Computed values

According to r2SCAN meta-GGA, Sr₂IrAuN (P4/mmm) has a DOS(EF) (with SOC) of 0.37 per eV per atom.
According to r2SCAN meta-GGA, Y6PtSe2S3 (C2/m) has an ωp of 2.82 eV, an RMS Fermi velocity of 3.90 ×10⁵ m/s, a λ × ρ0 of 26.5 ×10⁻¹⁶ Ω m², a lowest free-carrier plasma energy of 2.17 eV, a maximum Drude plasma frequency of 3.30 eV and a ρ × λ (best axis) of 21.4 ×10⁻¹⁶ Ω m².
At the r2SCAN meta-GGA level, LuCuGa2 (Cmcm) shows an interband ε2 at 0.5 eV of 23, an interband ε2 at 0.75 eV of 16, an interband ε2 at 1 eV of 34, an interband ε2 at 1.25 eV of 30, an interband ε2 at 1.5 eV of 25 and an interband ε2 at 2 eV of 26.
According to r2SCAN+rVV10, K₄LaNp₃Te₈ (R-3m) has a Np atomic magnetic moment μ(Np) of 3.86 μ_B.
At the r2SCAN meta-GGA level, fergusonite-type EuNbO₄ shows a band gap pressure coefficient of 18.3 meV/GPa, a calculated band-gap deformation potential dE_g/d ln V of -2.44 eV, a d ln μ/d ln V of the magnetic moment μ of 0.11 and a hydrostatic bulk modulus of 133 GPa.
According to r2SCAN shifted to the HSE06 gap, KSr₃BiO₆ (R-3c) has a direct-transition absorption onset at α = 1 × 10⁴ cm⁻¹ of 3.47 eV, a calculated onset energy in excess of the band gap Eg of 0.25 eV, a direct-transition absorption onset at α = 10 × 10⁴ cm⁻¹ of 3.95 eV, an absorption coefficient at 589 nm from direct transitions of 0.00 per μm and a η_max of an ideal 0.5 μm thick solar cell (direct transitions only) of 1.5 %.
According to r2SCAN+SOC, BaAu₂GeS₄ (I222) has a r2SCAN band gap with spin-orbit coupling of 1.01 eV.
According to r2SCAN meta-GGA, Nb₂Mo₃ (I4/mmm) has a real part ε1 of the complex permittivity for 633 nm light of -3.2 and an ε2 at 633 nm of 29.
According to HSE06 hybrid DFT, CoInCrS3 (P21/m) has a calculated VBM–CBM gap of 0.8 eV.
According to r2SCAN meta-GGA, Ni₃Bi₂Se₂ (R-3m) has an average volume per atom of 19 Å^3/atom. In experiments on Ni3Bi2Se2 (C2/m), the volume is 19.37 Å³/atom (diffraction).
According to r2SCAN meta-GGA, Ba₅Si₈O₂₁ (C2/c) has a hole effective mass along b of 39 mₑ.
According to r2SCAN meta-GGA, Zr12Zn3Al (P4/mmm) has a ΔHf of -0.2 eV per atom.
At the r2SCAN meta-GGA level, Co₂PdPt₃ (P4/mmm) shows a Co-3d N(EF) per eV per Co atom of 1.07, a Pd-4d N(EF) per eV per Pd atom of 0.62 and a Pt-5d N(EF) per eV per Pt atom of 0.44.
According to r2SCAN+rVV10, C10H10Br4MnN2 (C2/c) has a Vzz(N) of 1.61 ×10²¹ V/m², a quadrupole asymmetry parameter for nitrogen of 0.05, a magnitude of the N quadrupole coupling constant of 0.794 MHz, a highest N NQR frequency of 0.605 MHz, a Vzz(Mn) of 1.00 ×10²¹ V/m² and a quadrupole asymmetry parameter for manganese of 0.35.
At the r2SCAN meta-GGA level, GaSn₂Ge (I-42d) shows a L* of 63, a color coordinate a* of 5, a CIELAB b* of -6 and a chroma in the CIE L*a*b* colour space of 8.
At the r2SCAN meta-GGA level, TaAuZn (P4/nmm) shows a 400–700 nm absorption cross section per volume of a sphere in water in the small-particle limit of 13 μm²/μm³ and a 700–1350 nm absorption cross section per volume of a sphere in water in the small-particle limit of 5.0 μm²/μm³.